First-principles data

ordered Li0.5Na0.5BiSe2 (P2/m, monoclinic) by DFT-r2SCAN -> GH 24.17 GPa, VRH-averaged elastic modulus E 60.26 GPa, Poisson's ratio from the Hill-averaged bulk and shear moduli 0.246, longitudinal wave speed cL in a polycrystal 3.412 km s⁻¹, speed of sound (shear waves, polycrystal) 1.979 km s⁻¹
Pd2S3 (R-3m, rhombohedral) by PET-OMat-S (machine-learned potential) (remark: doubtful: it includes the strain energy of another functional's geometry) -> ΔEf -0.16 eV/atom
CoNi3Al4 (Pmmm), +2% biaxial strain in the (100) plane by DFT-PBEsol -> volume per atom 11.8 Å3/atom
Ni3Fe (I4/mmm), on the lattice of Ni3Al by CHGNet 0.3.0 (machine-learned potential) -> GH 38.71 GPa, VRH-averaged elastic modulus E 105.8 GPa, elastic constant C11 157.8 GPa, elastic constant C12 118.6 GPa, elastic constant C13 119.9 GPa, elastic constant C33 156.2 GPa
Pt2Pd2Co5 (C2/m, monoclinic) by MACE-MPA-0 (machine-learned potential) -> lowest optical-branch frequency at the BZ center (negative for an imaginary mode) 90.71 cm-1
FeCd2Al3Ga3 (P-62m, hexagonal) by MS-B86bl -> average DOS within approximately ±0.2 eV of the Fermi level 0.517 states/eV per atom, spin polarization near the Fermi level -30.53 %, maximum spin magnetic moment on a single atom 1.182 μ_B
Ag7Ni2 (I4/mmm, tetragonal), started as I4/mmm by PET-OMat-S (machine-learned potential) -> volume per atom 16.1 Å3/atom
PtPd2Au (P4/mmm, tetragonal), +2% biaxial strain in the (001) plane by rMS-RPBEl -> average DOS within approximately ±0.2 eV of the Fermi level 1.400 states/eV per atom, average electron speed at the Fermi level 2.813 10⁵ m/s, mean in-plane stress σ∥ (positive = tensile) 2.327 GPa
Ag2CdSiS2Se2 (C2, monoclinic), +0.8% uniaxial strain along [010] by DFT-HSE06 -> unit-cell edge length a 13.08 Å, b lattice parameter 5.736 Å, c-axis lattice parameter 5.674 Å, D_calc 4.979 g/cm^3, avg. NN distance rNN 2.335 Å, smallest first-neighbour distance of cadmium 2.596 Å
V3S2Te4 (P3m1) by DFT (LDA) -> magnetic moment per atom 0.18 Bohr magnetons per atom
aluminum telluride (R-3c, rhombohedral) by DFT-PBEsol -> volume per atom 26.5 Å3/atom
manganese phosphorus trisulfide (C2/m, monoclinic) by DFT-HSE06 -> magnetic moment per atom 0.00 Bohr magnetons per atom
Sn7S6Te (R-3m, rhombohedral) by DFT-PBEsol -> ΔEf -0.43 eV/atom
Gd3Fe3AlGa2 (Amm2, orthorhombic) by DFT-PBEsol (remark: doubtful) -> D_calc 8.520 g/cm^3, avg. NN distance rNN 2.658 Å, unit-cell edge length a 3.864 Å, b lattice parameter 11.90 Å, c-axis lattice parameter 6.829 Å, avg. NN distance at the Fe site (9 neighbors) 2.727 Å
Sr3Cu2Fe2O5S2 (I4/mmm, tetragonal), +1% biaxial strain in the (001) plane by SevenNet-l3i5 (machine-learned potential) -> strain-induced change in total energy 1.701 meV atom⁻¹, mean in-plane stress σ∥ (positive = tensile) 1.815 GPa
fluorite-type PtSn2 (Fm-3m, cubic), +0.75% biaxial strain in the (111) plane by DFT-r2SCAN -> volume per atom 22.9 Å3/atom; vs experiment: unstrained PtSn2 (Fm-3m): volume = 22.25 Å³/atom (diffraction)